DFT results

PBEsol gives Cu2Sc2S3Se (No. 5) (ε_[100] = -1%, uniaxial) a volume of 20.9 Å³ per atom.
r²SCAN+D3(BJ) gives ZnTe (biaxially strained by -3% in the (110) plane) an energy relative to the unstrained cell of 16.63 meV/atom and a mean in-plane stress, positive in tension of -3.218 GPa.
PBE gives YNbO4 (P-1) a theoretical band gap of 3.30 eV. Measurements on YNbO4 (monoclinic fergusonite, C2/c) find a band gap of 4.55 eV (powder, UV-vis diffuse reflectance).
PBE gives Al8C3Si3 (Cm) (+2% biaxial strain in the (001) plane) a lattice constant a of 19.28 Å, a lattice constant b of 3.220 Å, a lattice constant c of 7.429 Å, a density of 2.434 g/cm³, a mean distance to the nearest neighbour of 2.168 Å and a shortest distance from C to its first shell of neighbours of 1.965 Å.
HSE06@PBE predicts that B2NAs (No. 35) has a theoretical band gap of 0.95 eV.
SevenNet-0 (machine-learned potential) gives Sn6O (P-31m) an elastic constant C44 of 11.00 GPa.
optB88-vdW gives RuCoNiSi6 (No. 156) a theoretical band gap of 0.00 eV.
PBEsol+D3(BJ) gives ordered GaP0.5As0.5 (No. 156) a lowest optical phonon at the zone centre (negative if imaginary) of 58.39 cm⁻¹.
LAK gives RuBC (P63mc) a density of states within about 0.2 eV of the Fermi level of 0.553 states/eV per atom.
RPBE gives GaSb (I-4m2) (-1.5% uniaxial strain along [110]) (remark: doubtful) an energy relative to the unstrained cell of 1.591 meV/atom.
revTPSS predicts that ordered GaP0.5Sb0.5 (No. 160) (biaxially strained by -1% in the (0001) plane) has a theoretical band gap of 0.00 eV.
PBE predicts that BaSrTiSnO6 (No. 131) (remark: doubtful) has a hole mass (harmonic mean over directions) of 1.109 m_e.
PBE+U predicts that BaCa2Fe6O12 (No. 174) has a lattice constant a of 9.495 Å and a lattice constant c of 3.086 Å.
r2SCAN predicts that ordered Sn0.5Si0.5O2 (No. 216) has a mean electron effective mass of 0.51 electron masses.
PBEsol gives Zr3Mo4CrN8 (No. 156) (ε_[0001] = -0.8%, uniaxial) (remark: doubtful) a lattice constant a of 2.917 Å, a lattice constant c of 22.47 Å, a density of 8.239 g/cm³, a mean distance to the nearest neighbour of 2.167 Å, a shortest distance from Mo to its first shell of neighbours of 2.156 Å and a longest distance from Mo to its first shell of neighbours of 2.189 Å.
revPBE gives CuCr2S4 (No. 227) a net magnetic moment of 0.72 μB per atom. As measured, it has a saturation moment per atom of 0.71 μB (spinel).
PBE predicts that ScCu2InO4 (No. 10) has a mean electron effective mass of 0.66 electron masses.
rVV10 predicts that AlB2N3 (No. 155) has a lattice constant a of 4.717 Å, a lattice constant c of 19.56 Å, a density of 2.396 g/cm³, a mean distance to the nearest neighbour of 1.536 Å, a shortest distance from N to its first shell of neighbours of 1.395 Å and a longest distance from N to its first shell of neighbours of 1.573 Å.
PBE predicts that TiWO5 (No. 26) (+2% (001) biaxial strain, out-of-plane dimension fixed) has an energy relative to the unstrained cell of 1.580 meV/atom and a mean in-plane stress, positive in tension of 1.020 GPa.
r2SCAN predicts that WMoC (No. 160) has a volume of 12.4 Å³ per atom.
PBEsol predicts that ZrPtNi2Si4 (No. 6) (under 16 GPa pressure) has a volume of 12.8 Å³ per atom.
PBEsol gives Ta2MoCo9 (No. 166) (ε_[0001] = -0.8%, uniaxial) a volume of 11.3 Å³ per atom.
PW91 predicts that ZnGeN2 (No. 160) (biaxially strained by -1.6% in the (0001) plane) has a theoretical band gap of 0.00 eV. In the lab, unstrained ZnGeN2 (orthorhombic, Pna21) shows a band gap of 3.3 eV.
PBE predicts that Ag2PbGeO4 (No. 164) (under 4 GPa pressure) has a density of states within about 0.2 eV of the Fermi level of 0.412 states/eV per atom.